PBE+D3(BJ) run on NbMoS4 (Pmma), sheet, 1 layer finished: cleavage energy Ecl = 0.55 J/m2
WC run on rutile-type WO2, (100) slab, 5.0 Å film finished: surface energy γ = 2.09 J/m2
r2SCAN run on CSi3 (#160), (11-20) slab, 8.5 Å film finished: surface energy γ = 1.02 J/m2
PBE run on NbPt2Al3 (#26), (110) slab, 3.7 Å film finished: surface energy γ = 1.61 J/m2
LDA run on NaAu2 (Fd-3m), Ag substituting for Au, 1 in 16 (remark: doubtful: the k-mesh, or the interpolation on it, may be too coarse) finished: N(E) within ~0.4 eV of EF = 0.258 states/eV per atom
r2SCAN+D3(BJ) run on Sb2Te3 (Pnma), sheet, 2 layers finished: E_vac − E_VBM = 4.70 eV
r2SCAN run on Sc (#225) finished: volume per atom = 25.2 Å³/atom [experiment: volume 23.41 Å³/atom (diffraction)]
PBEsol+D3 run on Sb2Se3 (#62), ultrathin sheet, 1 layer finished: computed band gap = 0.79 eV [experiment: bulk Sb2Se3 (orthorhombic, Pnma): band gap 1.2 eV]
HSE06@PBE run on In2AlSb3 (#156), (11-20) slab, 4.5 Å film finished: computed band gap = 1.72 eV
HSE06@PBE run on Sb2S3 (#12) finished: computed band gap = 1.40 eV [experiment: Sb2S3 (antimonite, Pnma): band gap 1.7 eV]
r2SCAN run on Cs4BiNbCl12 (R-3m) finished: heat of formation = -1.85 eV atom⁻¹
PET-MAD-S 1.6 (machine-learned potential) run on Pt2S2SeTe (#156), ultrathin sheet, 1 layer (remark: doubtful: it includes the strain energy of another functional's geometry) finished: heat of formation = -0.39 eV atom⁻¹
PBE run on ZrCoH3 (#63), (100) slab, 5.3 Å film (remark: doubtful: it includes the strain energy of another functional's geometry) finished: surface energy γ = 1.83 J/m2
r2SCAN run on SrSnP (#129), (100) slab, 6.5 Å film finished: N(E) within ~0.2 eV of EF = 0.240 states/eV per atom
PET-OMat-S (machine-learned potential) run on β-BiI, Te replacing I (Te_{I}) (site 1 of 2), 1 in 12 (remark: doubtful: it includes the strain energy of another functional's geometry) finished: substitutional energy = 0.65 eV
rev-vdW-DF2 run on SnPtS2Se2 (C2/m), sheet, 1 layer finished: E_vac − E_VBM = 5.56 eV